First-principles data

[PBE] Hf₂CN [No. 123], (100) biaxial strain, ε = +2% (remark: doubtful): ΔE vs. the undeformed cell = 16.28 meV/atom
[MACE-MPA-0 (machine-learned potential)] Mg₂SbBr [No. 166]: minimum optical phonon frequency ω_min at the Γ point (imaginary modes negative) = -46.26 cm^-1
[PBEsol0] LuAg2GaO4 [P1] (remark: doubtful: it includes the strain energy of another functional's geometry): energy per atom referenced to the C2/m atomic arrangement = -10.27 meV/atom
[MACE-MPA-0 (machine-learned potential)] SnSi2Ge3 [Imm2], -3% uniaxial strain along [010]: cell volume per atom = 23.6 A^3/atom
[PBE] Co₃Cu₃Sn₂ [No. 25], uniaxially strained by +2.4% along [100], zero transverse strain: DOS near EF (about ±0.2 eV) = 0.947 states/eV per atom, spin polarization near the Fermi level = -49.67 %, largest local spin magnetic moment μ_spin = 1.139 μ_B
[HSE06] half-Heusler HfPtGe [F-43m]: calculated direct gap Eg,dir = 1.866 eV
[PBEsol] Ga₂AlSb₃ [No. 156], biaxially strained by +2% in the (101̄0) plane, cell otherwise fixed: minimum optical phonon frequency ω_min at the Γ point (imaginary modes negative) = 28.32 cm^-1
[r2SCAN] Sc₃InGa₂N₆ [No. 156], (0001) biaxial strain, ε = -2.4% (remark: without LO-TO splitting): highest-frequency Γ mode without LO–TO splitting = 713 cm^-1
[PBE] Ba₄HfO₆ [No. 167], (0001) biaxial strain, ε = -0.5%: ΔE vs. the undeformed cell = 0.532 meV/atom, average in-plane normal stress (+ tensile, − compressive) = -0.788 GPa
[PET-OMat-S (machine-learned potential)] NbPt₂Al₃ [No. 26]: minimum optical phonon frequency ω_min at the Γ point (imaginary modes negative) = 20.38 cm^-1
[r2SCAN] AgCd₂CCl [No. 123], [100]–[001] shear strain: +1.5%: ΔE vs. the undeformed cell = 0.247 meV/atom, shearing stress (τ) = 0.283 GPa
[PBEsol] Fe₂Co₃Ag₃ [No. 99], +0.75% [001] uniaxial strain: DOS near EF (about ±0.2 eV) = 0.782 states/eV per atom, largest local spin magnetic moment μ_spin = 2.828 μ_B
[PBEsol] PbO, 2D slab: ionisation energy = 4.70 eV
[PBEsol] SrTi₂GeO₆ [No. 123], under 6 GPa pressure: cell parameter a = 3.829 angstrom, c-axis length = 7.648 angstrom, ρ_calc = 5.213 g/cm^3, average distance from each atom to its closest neighbor = 2.066 angstrom, shortest Ti–X distance (X in the first shell) = 1.887 angstrom, distance from Ti to its farthest first-shell neighbor = 1.937 angstrom
[PET-OMat-S+D3(BJ) (machine-learned potential)] WMo3S8 [Imm2], +1% biaxial strain in the (010) plane, other dimensions held: ΔE vs. the undeformed cell = 3.037 meV/atom, average in-plane normal stress (+ tensile, − compressive) = 2.677 GPa
[PBEsol] Cu6SeO5 [Cm]: DOS near EF (about ±0.4 eV) = 0.758 states/eV per atom
[AM05] rutile (TiO₂): cell volume per atom = 10.4 A^3/atom [experiment: volume = 10.41 Å³/atom (diffraction)]
[PBE] InAlSe₂ [No. 8], +2% [100] uniaxial strain: calculated direct gap Eg,dir = 1.029 eV
[PBEsol] Hf₂Zr₂N₃ [No. 160]: cell volume per atom = 13.2 A^3/atom
[GFN1-xTB (tight binding)] Ga₃AlAs₄ [No. 156], +1.5% [0001] uniaxial strain: ΔE vs. the undeformed cell = 1.720 meV/atom, uniaxial stress (tension positive) = 1.554 GPa
[PBEsol] SiGe₃ [No. 156], (0001) biaxial strain, ε = +2%: ΔE vs. the undeformed cell = 9.295 meV/atom, average in-plane normal stress (+ tensile, − compressive) = 3.271 GPa
[LDA] NbRuNiSi2 [I-4m2], on the lattice of ZrRuNiSi2: calculated electronic band gap = 0.00 eV
[optB88-vdW] LiMgSb [P4/nmm] (remark: without LO-TO splitting): highest-frequency Γ mode without LO–TO splitting = 362 cm^-1
[LDA] CsKS [F-43m]: B0 = 20 GPa